Simulation summary

When SmGdV2O8 [I-4m2] is calculated with r2SCAN shifted to the HSE06 gap, the refractive index at long wavelengths is 2.03, the electronic permittivity is 4.13, the refractive index at 589 nm is 2.08, the birefringence at long wavelengths is 0.163, the birefringence at 589 nm is 0.177 and the Abbe number is 28. When YAuSe₂ [No. 31] is calculated with r2SCAN+rVV10 shifted to the HSE06 gap, the refractive index at long wavelengths is 2.87, the electronic permittivity is 8.23, the refractive index at 589 nm is 3.33, the birefringence at long wavelengths is 0.243, the birefringence at 589 nm is 0.505 and the onset of direct absorption at 1 per μm is 2.17 eV. We ran r2SCAN shifted to the HSE06 gap on Ir₂(SO₄)₃ [No. 148] and found that its refractive index at long wavelengths is 1.88, its electronic permittivity is 3.52, its refractive index at 589 nm is 1.92, its birefringence at long wavelengths is 0.010, its birefringence at 589 nm is 0.012 and its Abbe number is 26. When K₂MoF₆ [No. 164] is calculated with r2SCAN+U shifted to the HSE06 gap, the refractive index at long wavelengths is 1.55, the electronic permittivity is 2.41, the refractive index at 589 nm is 1.57, the birefringence at long wavelengths is 0.025, the birefringence at 589 nm is 0.033 and the onset of direct absorption at 1 per μm is 5.37 eV. When C₂₄H₁₆N₂ [No. 2] is calculated with r2SCAN+rVV10 shifted to the HSE06 gap, the refractive index at long wavelengths is 2.09, the electronic permittivity is 4.38, the refractive index at 589 nm is 2.74, the birefringence at long wavelengths is 1.045, the birefringence at 589 nm is 2.352 and the onset of direct absorption at 1 per μm is 2.24 eV. We ran r2SCAN+U shifted to the HSE06 gap on Ba3YMo2O9 [Cm] and found that its refractive index at long wavelengths is 2.44, its electronic permittivity is 5.95, its refractive index at 589 nm is 1.57, its birefringence at long wavelengths is 0.079, its birefringence at 589 nm is 0.190 and its onset of direct absorption at 1 per μm is 1.72 eV. We ran r2SCAN shifted to the HSE06 gap on K₂(BF₄)F₂ [No. 8] and found that its refractive index at long wavelengths is 1.40, its electronic permittivity is 1.96, its refractive index at 589 nm is 1.41, its birefringence at long wavelengths is 0.161, its birefringence at 589 nm is 0.186 and its Abbe number is 42. We ran r2SCAN+rVV10 shifted to the HSE06 gap on N₂TeS₂ [No. 12] and found that its refractive index at long wavelengths is 3.11, its electronic permittivity is 9.70, its refractive index at 589 nm is 3.82, its birefringence at long wavelengths is 0.609, its birefringence at 589 nm is 1.301 and its onset of direct absorption at 1 per μm is 1.80 eV. We ran r2SCAN+U shifted to the HSE06 gap on LiPbCrCl₆ [No. 163] and found that its refractive index at long wavelengths is 1.98, its electronic permittivity is 3.92, its refractive index at 589 nm is 2.06, its birefringence at long wavelengths is 0.020, its birefringence at 589 nm is 0.027 and its Abbe number is 16. We ran r2SCAN+U shifted to the HSE06 gap on Cs2NaCoO4 [P21/m] and found that its refractive index at long wavelengths is 1.91, its electronic permittivity is 3.64, its refractive index at 589 nm is 2.02, its birefringence at long wavelengths is 0.061, its birefringence at 589 nm is 0.078 and its Abbe number is 8.0. We ran r2SCAN+U+rVV10 shifted to the HSE06 gap on Cu₂CoF₈ [No. 2] and found that its refractive index at long wavelengths is 2.63, its electronic permittivity is 6.90, its refractive index at 589 nm is 1.92, its birefringence at long wavelengths is 1.392, its birefringence at 589 nm is 0.847 and its onset of direct absorption at 1 per μm is 0.77 eV. We ran r2SCAN+rVV10 shifted to the HSE06 gap on Fr₃RbSe₂ [No. 115] and found that its refractive index at long wavelengths is 1.94, its electronic permittivity is 3.77, its refractive index at 589 nm is 2.07, its birefringence at long wavelengths is 0.001, its birefringence at 589 nm is 0.001 and its onset of direct absorption at 1 per μm is 2.79 eV. We ran r2SCAN shifted to the HSE06 gap on K₅GaO₄ [No. 59] and found that its refractive index at long wavelengths is 1.65, its electronic permittivity is 2.73, its refractive index at 589 nm is 1.69, its birefringence at long wavelengths is 0.028, its birefringence at 589 nm is 0.032 and its Abbe number is 23. We ran r2SCAN+rVV10 shifted to the HSE06 gap on Rb2KYCl6 [P21/c] and found that its refractive index at long wavelengths is 1.61, its electronic permittivity is 2.59, its refractive index at 589 nm is 1.63, its birefringence at long wavelengths is 0.004, its birefringence at 589 nm is 0.004 and its Abbe number is 46. When K₄HoAc₃S₈ [No. 166] is calculated with r2SCAN+rVV10 shifted to the HSE06 gap, the refractive index at long wavelengths is 2.10, the electronic permittivity is 4.40, the refractive index at 589 nm is 2.19, the birefringence at long wavelengths is 0.099, the birefringence at 589 nm is 0.121 and the Abbe number is 17. We ran r2SCAN shifted to the HSE06 gap on AgRhF4 [Cmmm] and found that its refractive index at long wavelengths is 1.86, its electronic permittivity is 3.46, its refractive index at 589 nm is 1.96, its birefringence at long wavelengths is 0.168, its birefringence at 589 nm is 0.200 and its Abbe number is 9.7. When Li2PdI6 [P-31m] is calculated with r2SCAN+rVV10 shifted to the HSE06 gap, the refractive index at long wavelengths is 2.89, the electronic permittivity is 8.37, the refractive index at 589 nm is 2.65, the birefringence at long wavelengths is 0.265, the birefringence at 589 nm is 0.453 and the onset of direct absorption at 1 per μm is 1.34 eV. When C₁₂H₁₄N₆O [No. 9] is calculated with r2SCAN+rVV10 shifted to the HSE06 gap, the refractive index at long wavelengths is 1.68, the electronic permittivity is 2.82, the refractive index at 589 nm is 1.71, the birefringence at long wavelengths is 0.017, the birefringence at 589 nm is 0.019 and the Abbe number is 37. When NaBi₂US₆ [No. 146] is calculated with r2SCAN+rVV10 shifted to the HSE06 gap, the refractive index at long wavelengths is 2.80, the electronic permittivity is 7.82, the refractive index at 589 nm is 3.11, the birefringence at long wavelengths is 0.046, the birefringence at 589 nm is 0.059 and the onset of direct absorption at 1 per μm is 2.65 eV. We ran r2SCAN shifted to the HSE06 gap on chalcopyrite ZnGeN₂ and found that its refractive index at long wavelengths is 2.25, its electronic permittivity is 5.08, its refractive index at 589 nm is 2.33, its birefringence at long wavelengths is 0.004, its birefringence at 589 nm is 0.008 and its Abbe number is 20. Experimentally, ZnGeN2 (alloy, P63mc) has a refractive index of 2.35 (film, at 632.8 nm, rutile prism coupling). When CsCe(SeO₄)₂ [No. 147] is calculated with r2SCAN shifted to the HSE06 gap, the refractive index at long wavelengths is 1.56, the electronic permittivity is 2.45, the refractive index at 589 nm is 1.58, the birefringence at long wavelengths is 0.025, the birefringence at 589 nm is 0.026 and the Abbe number is 70. We ran r2SCAN shifted to the HSE06 gap on Ca₂CuO₂Cl [No. 166] and found that its refractive index at long wavelengths is 1.87, its electronic permittivity is 3.51, its refractive index at 589 nm is 1.93, its birefringence at long wavelengths is 0.088, its birefringence at 589 nm is 0.114 and its Abbe number is 20. We ran r2SCAN+U shifted to the HSE06 gap on MgMnV₅O₁₂ [No. 1] and found that its refractive index at long wavelengths is 2.34, its electronic permittivity is 5.48, its refractive index at 589 nm is 2.63, its birefringence at long wavelengths is 0.273, its birefringence at 589 nm is 0.725 and its onset of direct absorption at 1 per μm is 1.86 eV. We ran r2SCAN+rVV10 shifted to the HSE06 gap on RbSnSeS₂ [No. 2] and found that its refractive index at long wavelengths is 2.33, its electronic permittivity is 5.41, its refractive index at 589 nm is 2.51, its birefringence at long wavelengths is 0.251, its birefringence at 589 nm is 0.323 and its onset of direct absorption at 1 per μm is 2.54 eV. We ran r2SCAN+rVV10 shifted to the HSE06 gap on C₂₂H₂₄CdCl₂N₈O₂S₂ [No. 2] and found that its refractive index at long wavelengths is 1.83, its electronic permittivity is 3.36, its refractive index at 589 nm is 1.89, its birefringence at long wavelengths is 0.408, its birefringence at 589 nm is 0.479 and its Abbe number is 20. We ran r2SCAN+rVV10 shifted to the HSE06 gap on C15H14Cl2 [P-1] and found that its refractive index at long wavelengths is 1.78, its electronic permittivity is 3.19, its refractive index at 589 nm is 1.83, its birefringence at long wavelengths is 0.356, its birefringence at 589 nm is 0.422 and its Abbe number is 22. We ran r2SCAN+U+rVV10 shifted to the HSE06 gap on Ti₃ICl₇ [No. 8] and found that its refractive index at long wavelengths is 2.19, its electronic permittivity is 4.80, its refractive index at 589 nm is 1.92, its birefringence at long wavelengths is 0.589, its birefringence at 589 nm is 0.742 and its onset of direct absorption at 1 per μm is 1.25 eV. We ran r2SCAN+rVV10 shifted to the HSE06 gap on C₁₀H₇BrClNO [No. 2] and found that its refractive index at long wavelengths is 1.90, its electronic permittivity is 3.59, its refractive index at 589 nm is 1.99, its birefringence at long wavelengths is 0.532, its birefringence at 589 nm is 0.685 and its Abbe number is 11. When LiAuF₄ [No. 15] is calculated with r2SCAN shifted to the HSE06 gap, the refractive index at long wavelengths is 1.65, the electronic permittivity is 2.71, the refractive index at 589 nm is 1.67, the birefringence at long wavelengths is 0.160, the birefringence at 589 nm is 0.173 and the Abbe number is 42. We ran r2SCAN+U+rVV10 shifted to the HSE06 gap on FePtCl₆·6H₂O [No. 2] and found that its refractive index at long wavelengths is 1.85, its electronic permittivity is 3.41, its refractive index at 589 nm is 1.90, its birefringence at long wavelengths is 0.014, its birefringence at 589 nm is 0.014 and its onset of direct absorption at 1 per μm is 1.58 eV. We ran r2SCAN shifted to the HSE06 gap on Na₂HfSe₃ [No. 12] and found that its refractive index at long wavelengths is 2.50, its electronic permittivity is 6.26, its refractive index at 589 nm is 2.76, its birefringence at long wavelengths is 0.156, its birefringence at 589 nm is 0.260 and its onset of direct absorption at 1 per μm is 2.88 eV. When LiCaPO₄ [No. 159] is calculated with r2SCAN shifted to the HSE06 gap, the refractive index at long wavelengths is 1.62, the electronic permittivity is 2.63, the refractive index at 589 nm is 1.64, the birefringence at long wavelengths is 0.001, the birefringence at 589 nm is 0.001 and the Abbe number is 75.